Simulation summary

Within SCAN+rVV10, Nb2 Re5 W1 [Imm2] (remark: doubtful: it includes the strain energy of another functional's geometry) is found to have a formation energy of -0.05 eV/atom. Au2 S2 Sr1 [P-3m1] was studied in PET-OMAD-S (machine-learned potential), where its formation energy equals -0.70 eV/atom. Mn3 S2 Se1 [P6_3mc] was studied in DFT (LDA) (remark: doubtful: it includes the strain energy of another functional's geometry), where its formation energy equals 0.01 eV/atom. Ag3 Sr1 [R-3m] was studied in optB88-vdW (remark: doubtful: it includes the strain energy of another functional's geometry), where its formation energy equals -0.23 eV/atom. BaCuTe2 [P4/nmm] was studied in DFT (PBEsol), where its formation energy equals -0.92 eV/atom. B1 Ti1 [I4_1/amd] was studied in RPA@PBEsol (remark: doubtful: it includes the strain energy of another functional's geometry), where its formation energy equals -0.82 eV/atom. Experiment gives B1 Ti1 (Pnma) a formation enthalpy of -160 kJ/mol (298 K). Within r2SCAN+D3(BJ), Nb1 S1 Se1 [Pm] is found to have a formation energy of -1.12 eV/atom. Dy2 Pd3 Si4 Zn1 [P-4m2] was studied in MACE-MPA-0 (machine-learned potential), where its formation energy equals -0.79 eV/atom. Within SevenNet-l3i5 (machine-learned potential), Ag4 Au1 Cu1 Sn4 [Pm] is found to have a formation energy of 0.02 eV/atom. pyrite-type MnTe2 [Pa-3] was studied in SCAN+rVV10, where its formation energy equals -0.30 eV/atom. Experiment gives it a formation enthalpy of -124.7 kJ/mol (powder, 298 K, EMF with liquid electrolyte). Rh3 Ru5 [Im-3m] was studied in MS-B86bl (remark: doubtful: it includes the strain energy of another functional's geometry), where its formation energy equals 0.57 eV/atom. Pt3 S1 Se2 Te3 [P3m1] was studied in N12 (remark: doubtful: it includes the strain energy of another functional's geometry), where its formation energy equals -0.29 eV/atom. Within DFT (LDA), Mo2 S4 Te2 W1 [P3m1] (remark: doubtful: it includes the strain energy of another functional's geometry) is found to have a formation energy of -0.73 eV/atom. Cd2 Hg2 Mg1 Se5 [R3m] was studied in DFT (r2SCAN), where its formation energy equals -0.68 eV/atom. Within DFT (PBEsol), Ni8 Ti1 V1 [Pmmm] is found to have a formation energy of -0.18 eV/atom. Within rev-vdW-DF2, S1 Se3 Si1 Sn1 [P2_1/m] is found to have a formation energy of -0.36 eV/atom.